Within r2SCAN, weberite-type La3NbO7 in Pnma is found to have a lattice parameter a of 7.761 angstrom, a lattice constant b of 11.17 angstrom, a lattice parameter c of 7.683 angstrom, a ρ of 6.198 g/cc and a mean nearest-neighbour distance of 2.156 angstrom. Measurements on it find a = 7.747, b = 11.149, c = 7.611 Å (diffraction, on the paper's own axes). monoclinic Mg4NiPtS8 in C2/m (uniaxial [100] strain of +0.8%) was studied in r2SCAN, where its lattice parameter a equals 12.78 angstrom, its lattice constant b equals 7.083 angstrom, its lattice parameter c equals 7.294 angstrom, its ρ equals 3.711 g/cc, its mean nearest-neighbour distance equals 2.374 angstrom and its smallest first-neighbour distance of sulfur equals 2.298 angstrom. LiTaO2 in P63/mmc was studied in r2SCAN, where its lattice parameter a equals 2.894 angstrom, its lattice parameter c equals 10.47 angstrom, its ρ equals 9.612 g/cc and its mean nearest-neighbour distance equals 2.114 angstrom. Within PBEsol, orthorhombic ZnB4O7 in Cmcm is found to have a lattice parameter a of 10.82 angstrom, a lattice constant b of 6.489 angstrom, a lattice parameter c of 5.173 angstrom, a ρ of 4.034 g/cc and a mean nearest-neighbour distance of 1.508 angstrom. In experiments on it, a = 10.85, b = 6.489, c = 5.173 Å (on the paper's own axes).